First-principles data

According to r²SCAN, Ag2Co2AlGaO6 (Pmm2) (spins ferromagnetic) (remark: doubtful: it includes the strain energy of another functional's geometry) has an energy of formation of -1.4 eV per atom.

In experiments on Ba2ZrTiO6 (alloy, Pm-3m), the band gap is 3.3 eV (diffuse reflectance). At the SCAN level, Ba2ZrTiO6 (Fm-3m) shows a calculated band gap of 2.7 eV.

At the PET-OMat-S (machine-learned potential) level, GdY (R-3m) (remark: not the ground state) shows a volume of 33 Å³ per atom.

At the PBE+U level, Na3Li3CoO4 (P63mc) shows an energy of formation of -1.6 eV per atom.